Measurements on Pt2V (Immm) find a = 2.73, b = 3.8, c = 8.323 Å (diffraction, on the paper's own axes). MoPt2-type Pt2V [Immm, orthorhombic] was studied in DFT (PBE), where its cell parameter a equals 2.741 angstrom, its lattice constant b equals 3.822 angstrom, its c lattice constant equals 8.416 angstrom, its crystal density equals 16.61 g/cm^3, its ⟨dNN⟩ equals 2.704 angstrom and its minimum atomic pair distance r_min equals 2.700 angstrom. S substituting for N in rock-salt TiN [Fm-3m] (1 in 16) was studied in DFT (PBEsol), where its cell parameter a equals 4.256 angstrom, its avg. dopant–NN distance (6 neighbors) equals 2.312 angstrom and its relative variation of the volume per atom equals 3.756 %. Within DFT (PBE), Ga4PAs2Sb [P-42m] is found to have a cell parameter a of 5.813 angstrom, a c lattice constant of 5.797 angstrom, a crystal density of 4.930 g/cm^3, a ⟨dNN⟩ of 2.477 angstrom and a mean nearest-neighbour (NN) distance of gallium for a coordination number of 4 of 2.516 angstrom. Within DFT (PBEsol), an Ir-for-Pd substitution in Pd3Mg2O8 [P63mc, hexagonal] (site fraction 1/6) is found to have a cell parameter a of 6.074 angstrom, a c lattice constant of 9.059 angstrom, an avg. dopant–NN distance (6 neighbors) of 1.996 angstrom and a relative variation of the volume per atom of 0.701 %. Within r2SCAN meta-GGA, Sn2GeSi5 [P-42m] is found to have a cell parameter a of 5.735 angstrom and a c lattice constant of 5.780 angstrom. Mo2S2SeTe [Cm] was studied in PBE+D3(BJ), where its cell parameter a equals 12.68 angstrom, its lattice constant b equals 3.270 angstrom, its c lattice constant equals 5.649 angstrom, its crystal density equals 6.627 g/cm^3, its ⟨dNN⟩ equals 2.476 angstrom and its conventional-cell β equals 98.32 °. Within rVV10, MoWSSe3 [Pmn21, orthorhombic] is found to have a cell parameter a of 3.318 angstrom, a lattice constant b of 5.746 angstrom and a c lattice constant of 13.01 angstrom. Zn4MgCaAs4 [P-1, triclinic] was studied in DFT (PBEsol), where its cell parameter a equals 4.085 angstrom, its lattice constant b equals 6.799 angstrom and its c lattice constant equals 7.040 angstrom. Measurements on TiSi2 (Cmcm) find a density of 3.9 g/cm³ (C49). Measurements on TiSi2 (Cmcm) find a = 3.55, b = 13.49, c = 3.55 Å (film, X-ray diffraction, on the paper's own axes). C49-TiSi2 was studied in DFT (PBEsol), where its cell parameter a equals 3.522 angstrom, its lattice constant b equals 13.37 angstrom, its c lattice constant equals 3.560 angstrom, its crystal density equals 4.122 g/cm^3, its ⟨dNN⟩ equals 2.490 angstrom and its minimum atomic pair distance r_min equals 2.398 angstrom. CdLi [P-6m2, hexagonal] was studied in DFT (PBE), where its cell parameter a equals 3.110 angstrom and its c lattice constant equals 4.769 angstrom. As measured, BiPtY (F-43m) has a = 6.64 Å (half-Heusler (MgAgAs type), single crystal, X-ray diffraction). Within DFT-LDA, half-Heusler BiPtY is found to have a cell parameter a of 6.604 angstrom. A Hf-for-Zr substitution in TiZr2N3 [P-3m1, trigonal] (site fraction 1/8) was studied in DFT (PBEsol), where its cell parameter a equals 3.146 angstrom, its c lattice constant equals 7.659 angstrom, its avg. dopant–NN distance (6 neighbors) equals 2.226 angstrom and its relative variation of the volume per atom equals -0.243 %. A Fe-for-Ge substitution in SnGeSi2O8 [C2, monoclinic] (site fraction 1/4) was studied in DFT (PBEsol), where its cell parameter a equals 7.019 angstrom, its lattice constant b equals 7.227 angstrom, its c lattice constant equals 7.273 angstrom, its avg. dopant–NN distance (4 neighbors) equals 1.765 angstrom and its relative variation of the volume per atom equals 0.141 %. Within DFT (PBE), Al substituting for Si (site 2 of 2) in GeSi3O8 [Cmmm] (1 in 6) is found to have a cell parameter a of 6.104 angstrom, a lattice constant b of 6.098 angstrom, a c lattice constant of 5.544 angstrom, an avg. dopant–NN distance (6 neighbors) of 1.886 angstrom and a relative variation of the volume per atom of 1.778 %. As measured, MnAlGe (P4/nmm) has a = 3.914, c = 5.933 Å (Cu2Sb type) and a density of 5.65 g/cm³ (tetragonal). Cu2Sb-type MnAlGe [P4/nmm] was studied in DFT (PBEsol), where its cell parameter a equals 3.847 angstrom, its c lattice constant equals 5.835 angstrom, its crystal density equals 5.944 g/cm^3, its ⟨dNN⟩ equals 2.507 angstrom and its minimum atomic pair distance r_min equals 2.504 angstrom. Within r2SCAN meta-GGA, a Mo-for-Ti substitution in rocksalt TiC (site fraction 1/16) is found to have a cell parameter a of 4.332 angstrom, an avg. dopant–NN distance (6 neighbors) of 2.161 angstrom and a relative variation of the volume per atom of -0.088 %. Within DFT (PBEsol), O substituting for N (site 1 of 4) in α-Si3N4 [P31c] (1 in 16) is found to have a cell parameter a of 7.801 angstrom, a c lattice constant of 5.686 angstrom, an avg. dopant–NN distance (3 neighbors) of 1.898 angstrom and a relative variation of the volume per atom of 1.899 %. HfZrS4 [C2/m] was studied in r²SCAN+D3(BJ), where its cell parameter a equals 13.30 angstrom, its lattice constant b equals 3.644 angstrom, its c lattice constant equals 12.63 angstrom, its crystal density equals 4.909 g/cm^3, its ⟨dNN⟩ equals 2.542 angstrom and its conventional-cell β equals 118.3 °. Measurements on SiO2 (phase not stated) find a density of 2.65 g/cm³ (crystalline). SiO2 [Pna21] was studied in DFT (PBEsol), where its cell parameter a equals 5.104 angstrom, its c lattice constant equals 5.059 angstrom, its crystal density equals 2.186 g/cm^3, its ⟨dNN⟩ equals 1.620 angstrom and its minimum atomic pair distance r_min equals 1.619 angstrom. Within r2SCAN meta-GGA, Hf2Ta2NbC5 [C2/m] is found to have a cell parameter a of 10.63 angstrom, a lattice constant b of 3.204 angstrom and a c lattice constant of 7.846 angstrom. Mn substituting for Fe in ScBi2FeO6 [R3] (1 in 4) was studied in DFT (PBE), where its cell parameter a equals 5.688 angstrom, its c lattice constant equals 14.41 angstrom, its avg. dopant–NN distance (6 neighbors) equals 2.071 angstrom and its relative variation of the volume per atom equals -0.047 %. Within DFT (PBEsol), In substituting for Hg (site 2 of 2) in Cd2HgS3 [P3m1] (1 in 6) is found to have a cell parameter a of 4.163 angstrom, a c lattice constant of 20.20 angstrom, an avg. dopant–NN distance (4 neighbors) of 2.501 angstrom and a relative variation of the volume per atom of 0.860 %. Measurements on ZrO2 (P21/c) find a = 5.145, b = 5.208 Å (monoclinic (baddeleyite), on the paper's own axes) and a density of 5.89 g/cm³ (monoclinic, 298 K). Within DFT (PBEsol), monoclinic ZrO2 [P21/c] is found to have a cell parameter a of 5.116 angstrom, a lattice constant b of 5.201 angstrom, a c lattice constant of 5.284 angstrom, a crystal density of 5.905 g/cm^3, a ⟨dNN⟩ of 2.078 angstrom and a conventional-cell β of 99.59 °. As measured, TaN (P63/mmc) has a = 3.048, c = 4.918 Å (diffraction). As measured, TaN (phase not stated) has a density of 13.7 g/cm³ (bulk). Within DFT (PBEsol), TaN [P63/mmc, hexagonal] is found to have a cell parameter a of 2.892 angstrom, a c lattice constant of 5.866 angstrom, a crystal density of 15.24 g/cm^3, a ⟨dNN⟩ of 2.222 angstrom and a minimum atomic pair distance r_min of 2.222 angstrom. A N-for-O substitution (site 2 of 3) in Ta2O5 [Cmmm, orthorhombic] (with 20% nitrogen) was studied in DFT (PBE), where its cell parameter a equals 3.932 angstrom, its c lattice constant equals 3.902 angstrom, its avg. dopant–NN distance (3 neighbors) equals 2.098 angstrom and its relative variation of the volume per atom equals 2.656 %. Within DFT (PBEsol), substitutional As in Si [I41/amd, tetragonal] (-0.8% (001) epitaxial strain, dopant fraction 1/32) is found to have a cell parameter a of 3.822 angstrom, a c lattice constant of 5.460 angstrom, an avg. dopant–NN distance (4 neighbors) of 2.416 angstrom and a relative variation of the volume per atom of 0.021 %. A Cl-for-S substitution (site 2 of 2) in α-NaS (with 5.56% chlorine) was studied in DFT (PBEsol), where its cell parameter a equals 7.496 angstrom, its c lattice constant equals 5.444 angstrom, its mean nearest-neighbor distance dNN of the dopant site equals 2.808 angstrom and its relative variation of the volume per atom equals 0.824 %. Measurements on Sn (Fd-3m) find a = 6.49 Å (α (grey, cubic)) and a density of 5.75 g/cm³ (gray tin). α-Sn [Fd-3m] was studied in DFT (PBE), where its cell parameter a equals 6.636 angstrom, its crystal density equals 5.397 g/cm^3, its ⟨dNN⟩ equals 2.873 angstrom and its shortest distance between non-H atoms equals 2.873 angstrom. Within DFT (PBEsol), CoMn [P-6m2, hexagonal] is found to have a cell parameter a of 2.435 angstrom, a c lattice constant of 3.898 angstrom, a crystal density of 9.450 g/cm^3, a ⟨dNN⟩ of 2.403 angstrom and a minimum atomic pair distance r_min of 2.403 angstrom. Within PBE+D3(BJ), WSTe [Pm] is found to have a cell parameter a of 5.894 angstrom, a lattice constant b of 3.309 angstrom, a c lattice constant of 13.13 angstrom, a crystal density of 8.908 g/cm^3, a ⟨dNN⟩ of 2.538 angstrom and a conventional-cell β of 90.28 °. An Al-for-Sn substitution in Sn2HfSiO8 [C2/m, monoclinic] (site fraction 1/6) was studied in DFT (PBE), where its cell parameter a equals 9.194 angstrom, its lattice constant b equals 6.184 angstrom, its c lattice constant equals 4.693 angstrom, its avg. dopant–NN distance (6 neighbors) equals 1.966 angstrom and its relative variation of the volume per atom equals -2.213 %. GaInNSb [R3m, rhombohedral] was studied in DFT (PBEsol), where its cell parameter a equals 3.877 angstrom and its c lattice constant equals 19.77 angstrom.